PBE predicts that Rb$_2$Zn$_3$GeAs$_4$ (space group C222, #21) has a calculated energy band gap of 0.00 eV.
r2SCAN gives LuTa$_3$O$_9$ (space group P2$_1$/m, #11) (-0.75% equibiaxial strain in (100)) a d$_{max}$ from Lu to its first coordination shell of 2.489 Å and a strain perpendicular to the (100) plane of 0.513 %.
PBE+D3(BJ) predicts that Sb$_2$Se$_2$Te (space group R3m, #160) has a theoretical density of 6.301 g/cm3, a mean nearest-neighbour distance of 2.909 Å, a unit cell dimension a of 4.106 Å, a c of 28.64 Å and a mean distance between the antimony site and the 6 closest atoms of 2.941 Å. Measurements on it find a = 4.112, c = 29.495 Å (diffraction).
PBE gives Li3Bi (space group P63/mmc) (-1.6% uniaxial strain along [0001]) an average lateral strain of 0.035 %.
PBEsol predicts that YScInN$_3$ (space group Imm2, #44) (shear strain of +5.4% between the [001] and [100] directions) has a reciprocal of the direction-averaged inverse hole effective mass of 0.624 m_e, an E(ε) − E(0) of 8.246 meV per atom and a shear stress τ of 3.740 GPa.
SevenNet-0+D3(BJ) (machine-learned potential) gives ZrSiO$_4$ (space group I4$_1$md, #109) an E$_f$ of -2.91 eV per atom. In the lab, ZrSiO4 (zircon, I41/amd) shows a formation enthalpy of -2033.4 kJ/mol (298 K).
SCAN predicts that FeCoB$_2$ (space group I$\bar{4}$m2, #119) has a net magnetic moment μ of 0.45 μB per atom.
PBE gives RuW$_2$NbO$_8$ (space group Cmmm, #65) (+1.5% strain applied along the [001] axis) (remark: doubtful) a density of states N(E) averaged over approximately E$_F$ ± 0.4 eV of 0.329 states/eV per atom.
r2SCAN gives ZnBiS (space group Pnma) an atomic volume of 27.5 Å³/atom.
PBE predicts that Mg$_2$CdZnTe$_4$ (space group R3m, #160) has a calculated direct gap E$_g$,dir of 1.106 eV.
PW91 gives GaVTe$_4$ (space group P2/m, #10) (uniaxial strain ∥ [001]: -1.5%, transverse dimensions constant) a net magnetic moment μ of 0.00 μB per atom.
PBE predicts that cubic perovskite KNiF$_3$ (space group Pm$\bar{3}$m, #221) (+1.5% equibiaxial strain in (001)) has an atomic volume of 13.7 Å³/atom.
PBEsol predicts that CdNiFe4O8 (cadmium nickel iron oxide) (space group R3m, No. 160) (on the lattice of MgNiFe4O8) (remark: doubtful: the cells may be in different spin or electronic states, so their differences needn't come from the stated change) has a net magnetic moment μ of 0.43 μB per atom.
SevenNet-l3i5 (machine-learned potential) predicts that BaSrHfZrO$_6$ (space group P4/nmm, #129) has an atomic volume of 14.8 Å³/atom.
PBE+D3(BJ) gives TiIn2Bi2As (space group P-6m2) (remark: not the ground state) a calculated energy band gap of 0.00 eV.
r2SCAN predicts that WTaS$_3$Se (space group P3m1, #156) has a density of states N(E) averaged over approximately E$_F$ ± 0.2 eV of 0.405 states/eV per atom.